crystal, symmetry, case, theory, remark, result, measured
In6NP4As, "R3, no. 146", -2% isotropic strain within the (0001) plane, r2SCAN0, -, "calculated direct gap Eg,dir 1.391 eV", -
ordered In0.2Ga0.8P, "Imm2, no. 44", -, HSE06, -, "calculated direct gap Eg,dir 2.236 eV", -
ZnIn2Se4, P-42m, -, PBEsol+D3(BJ), -, "calculated direct gap Eg,dir 0.862 eV", "ZnIn2Se4 (alloy, I-42m): smallest direct gap 1.82 eV"
In2ScN3, "P-3m1, no. 164", -, PBEsol0, -, "calculated direct gap Eg,dir 2.847 eV", -
HgNaSbSe4, "I-4, no. 82", -, WC, -, "calculated direct gap Eg,dir 1.198 eV", -
Al3PAs2, "P3m1, no. 156", pressurized to 3 GPa, HSE06, -, "calculated direct gap Eg,dir 3.222 eV", -
InMg2SbO6, "R3, no. 146", -, LDA, -, "calculated direct gap Eg,dir 2.589 eV", -
Mo3S3Se2Te, "Cm, no. 8", -0.75% isotropic strain within the (001) plane, r²SCAN, -, "calculated direct gap Eg,dir 1.440 eV", -
SnSi5, "Imm2, no. 44", under uniaxial strain of -1.5% in the [001] direction, PBEsol, doubtful: the gap is so narrow that the bands may be crossed or inverted, "calculated direct gap Eg,dir 0.451 eV", -
MgAg2SiSe4, I-4, on the lattice of MgAg2SiS4, DD-RSH-CAM, -, "calculated direct gap Eg,dir 3.163 eV", -
ordered Mg0.5Zn0.5O, "P4/mmm, no. 123", under uniaxial strain of +1% in the [110] direction, PBEsol+D3(BJ), -, "calculated direct gap Eg,dir 2.982 eV", "Mg0.5Zn0.5O (alloy, P63mc): band gap 4.5 eV (film)"
ordered Mg0.25Cd0.5Hg0.25Te, "P-42m, no. 111", pressurized to 1 GPa, HISS, -, "calculated direct gap Eg,dir 1.862 eV", -
ScRbSbH, "P3m1, no. 156", -, HSEsol, -, "calculated direct gap Eg,dir 2.439 eV", -
Sr3SSe2, "P-3m1, no. 164", -, HISS, -, "calculated direct gap Eg,dir 4.113 eV; hole effective mass mh* harmonically averaged over directions 0.512 m₀; Voigt–Reuss–Hill shear modulus 31.99 GPa; Young's modulus (Voigt–Reuss–Hill average) 78.58 GPa; elastic stiffness constant C11 88.36 GPa; elastic stiffness constant C12 24.76 GPa", -
TlBa2O3Br, "P4/nmm, no. 129", -, PBEsol+D3(BJ), doubtful: the gap is so narrow that the bands may be crossed or inverted, "calculated direct gap Eg,dir 0.936 eV", -
Ba3As2O8, R-3m, on the lattice of Ba3V2O8, DD-r2SCANH+SOC, -, "calculated direct gap Eg,dir 8.182 eV", -
scheelite-type WCaO4, -, "ε_biax = +1.5% in the (001) plane, all other strains zero", RS-DDH, -, "calculated direct gap Eg,dir 6.755 eV", -
CaCsSbBr6, "P312, no. 149", -, HSE06, -, "calculated direct gap Eg,dir 3.887 eV", -
AgSbS2, "Pnma, no. 62", -, r²SCAN, -, "calculated direct gap Eg,dir 1.494 eV", "AgSbS2 (miargyrite, monoclinic, Cc): band gap 1.72 eV (powder, diffuse reflectance spectroscopy)"
stannite-type SnHgCu2Se4, -, -, HSE06, -, "calculated direct gap Eg,dir 0.308 eV", band gap 0.17 eV (tetragonal)
Cu2Sc2Ba3O5S2, "I4/mmm, no. 139", -, HISS, -, "calculated direct gap Eg,dir 3.537 eV", "band gap 3.24 eV (powder, diffuse reflectance)"
ordered Hf0.25Zr0.5Ti0.25O2, "Pm, no. 6", -, evGW0@r2SCAN, -, "calculated direct gap Eg,dir 6.232 eV", -
Zn2Be3S3Se2, "R3m, no. 160", -, HSE06, -, "calculated direct gap Eg,dir 3.579 eV; hole effective mass mh* harmonically averaged over directions 0.407 m₀", -
Ba2CdS3, Immm, -, HSEsol, -, "calculated direct gap Eg,dir 2.783 eV", -
WZnN2, "P6_3/mmc, no. 194", "ε_biax = -2.25% in the (10-10) plane, all other strains zero", LDA, -, "calculated direct gap Eg,dir 1.720 eV", -
KHSe, "I4mm, no. 107", -, HSEsol, -, "calculated direct gap Eg,dir 3.281 eV", -
Ca2ScIO6, R3, -, LC-ωPBE, -, "calculated direct gap Eg,dir 9.358 eV; elastic stiffness constant C11 112.4 GPa; elastic stiffness constant C12 175.7 GPa; elastic stiffness constant C13 49.70 GPa; elastic stiffness constant C33 128.6 GPa; elastic stiffness constant C44 18.60 GPa", -
ordered Ga0.5Al0.5N, "P3m1, no. 156", -, HSE06, -, "calculated direct gap Eg,dir 4.227 eV", -
zinc-blende MgTe, -, under uniaxial strain of +2% in the [110] direction, GLLB-SC, -, "calculated direct gap Eg,dir 4.384 eV", unstrained MgTe (F-43m): band gap 3.5 eV (quoted in the Experimental column of Table 1)
Cs2CdH4, I4/mmm, -, HSE06, -, "calculated direct gap Eg,dir 3.003 eV", -
Y2GeO5, "Cmc2_1, no. 36", "ε_biax = +2% in the (001) plane, all other strains zero", r2SCAN+rVV10, -, "calculated direct gap Eg,dir 2.924 eV", -
GaAcF6, "R-3m, no. 166", pressurized to 16 GPa, r2SCAN50, -, "calculated direct gap Eg,dir 13.64 eV", -